First-principles data

Li2PtO2 (space group Immm, orthorhombic) / r2SCAN / θD from the mean sound velocity: 380.0 K
SnTe (space group F-43m) / AM05 (remark: doubtful: it includes the strain energy of another functional's geometry) / energy relative to the rock-salt phase: 298.1 meV atom⁻¹
Ta3Hf4VSi8 (space group Pmm2, orthorhombic) / PBE / E_f: -0.34 eV/atom
layered perovskite Sr2RuO4 (space group I4/mmm), -1.6% biaxial strain in the (001) plane / PBE / average volume per atom: 13.6 Å³ per atom; vs lab value: unstrained Sr2RuO4 (I4/mmm): volume = 13.60 Å³/atom (diffraction)
ScGaN2 (space group R-3m, rhombohedral), in the unit cell of ScAlN2 / SevenNet-0 (machine-learned potential) / shear modulus (VRH average): 116.2 GPa / E_VRH: 301.1 GPa / stiffness matrix element C11: 406.5 GPa / stiffness matrix element C12: 179.5 GPa / stiffness matrix element C13: 150.6 GPa / stiffness matrix element C33: 440.3 GPa
SrEr2NiO5 (space group P4/mbm, tetragonal) / PBE+U / unit-cell parameter a: 6.405 angstrom / c-axis length: 5.695 angstrom
Co (space group Fm-3m) / PBEsol / D_calc: 9.416 g/cm³ / mean nearest-neighbor separation: 2.450 angstrom / unit-cell parameter a: 3.464 angstrom / ⟨dNN⟩ (Co site, 12-fold coordination): 2.450 angstrom; vs lab value: density = 8.7 g/cm³ (β, 293 K), a = 3.544 Å (β, fcc, 298 K)
LaYTe6 (space group Amm2, orthorhombic), (001) biaxial strain, ε∥ = +2.4%, ε⊥ = 0 / optB88-vdW (remark: doubtful) / DOS within ~0.2 eV of EF: 0.301 states/eV per atom
LaInSc2O6 (space group R32) / PBEsol / D_calc: 5.753 g/cm³ / mean nearest-neighbor separation: 2.087 angstrom / unit-cell parameter a: 5.622 angstrom / c-axis length: 13.91 angstrom / ⟨dNN⟩ (In site, 3-fold coordination): 2.086 angstrom
Na2Li2OTe (space group R3m, rhombohedral) / PBEsol / electron effective mass m*: 0.26 m_e
ZrTiN2 (space group P3m1) / r2SCAN / average volume per atom: 10.8 Å³ per atom
PbGeSSe (space group Pm, monoclinic), -1.2% biaxial strain parallel to (001) / rev-vdW-DF2 / unit-cell parameter a: 4.331 angstrom / b: 3.992 angstrom / c-axis length: 11.42 angstrom / D_calc: 6.574 g/cm³ / mean nearest-neighbor separation: 2.652 angstrom / minimum distance from Se to its nearest neighbors: 2.608 angstrom
HfTa2MoC4 (space group R3m, rhombohedral), +3% [1-100] uniaxial strain / PBEsol / computed Eg: 0.00 eV
vacancy-ordered double perovskite Cs2PdCl6 (space group Fm-3m), on the lattice of Cs2PdBr6 / PBEsol (remark: without LO-TO splitting) / highest phonon wavenumber at q = 0 (without LO–TO splitting): 335 cm^-1; vs lab value: unstrained Cs2PdCl6 (Fm-3m): highest zone-centre phonon = 338 cm⁻¹ (powder, far-infrared ATR peak)
Cd2STe (space group P3m1), +1% biaxial strain in the (0001) plane / Stillinger-Weber (force field) / E_strained − E_unstrained: 1.692 meV atom⁻¹ / direction-averaged in-plane stress σip (positive for tension): 0.932 GPa
InNbS4 (space group P-6m2, hexagonal), +1.6% biaxial strain parallel to (0001) / PBE+D3(BJ) / DOS within ~0.2 eV of EF: 1.109 states/eV per atom / E_strained − E_unstrained: 4.401 meV atom⁻¹ / direction-averaged in-plane stress σip (positive for tension): 1.606 GPa
LiInCl4 (space group R-3m, rhombohedral) / LDA / computed minimum direct energy gap: 2.299 eV
MnFe2Ni9 (space group Cmmm), -1.5% biaxial strain in the (001) plane, other dimensions held / PBEsol / mean nearest-neighbor separation: 2.422 angstrom / minimum distance from Ni to its nearest neighbors: 2.416 angstrom / first-shell Ni bond distance (max.): 2.466 angstrom
Al4P2AsSb (space group Cm, monoclinic) / PET-MAD-S 1.6 (machine-learned potential) (remark: without LO-TO splitting) / highest phonon wavenumber at q = 0 (without LO–TO splitting): 410 cm^-1
CrHf4NbN6 (space group P-3m1), +2.4% uniaxial strain along [0001] / HSEsol / magnetization M: 0.17 μB per atom
Ge2Sc2Te5 (space group P-3m1, trigonal), +3% [1-100] uniaxial strain / rVV10 (remark: doubtful) / electron effective mass m*: 0.39 m_e
Cu2GaBTe4 (space group I-4, tetragonal) / revPBE+D3(BJ) / computed minimum direct energy gap: 0.946 eV
h-BN, +3% biaxial strain parallel to (0001) / rev-vdW-DF2 / E_strained − E_unstrained: 49.73 meV atom⁻¹ / direction-averaged in-plane stress σip (positive for tension): 27.96 GPa
Mg2ZnO3 (space group P-3m1, trigonal), -1% biaxial strain parallel to (0001) / rigid-ion Morse (force field) / average volume per atom: 11.0 Å³ per atom